Calculated properties

| crystal | space group | system | method | remark | result | experimental value |
|---|---|---|---|---|---|---|
| La2Cu2AlInGa4 | Pmm2 | +0.75% biaxial strain in the (100) plane | mBEEF | doubtful: the cell isn't fully relaxed | DOS near E_F (about ±0.2 eV) 0.278 states/eV per atom; energy relative to the unstrained structure 1.704 meV/atom; mean biaxial stress (tension positive) 1.348 GPa | - |
| Ge₄SeF₆ | No. 146 | - | rev-vdW-DF2 | - | volume 18 Å³/atom | - |
| Ta2MoOs | Fm-3m | +4.5% biaxial strain in the (111) plane, other dimensions held | HSE06 | - | calculated band gap E_g 0.0 eV | - |
| CuPS₃ | No. 136 | external pressure of 4 GPa | N12-SX | - | calculated band gap E_g 2.2 eV | CuPS3 (P42/mnm) at ambient pressure: band gap = 2.2 eV (298 K, UV-vis diffuse reflectance) |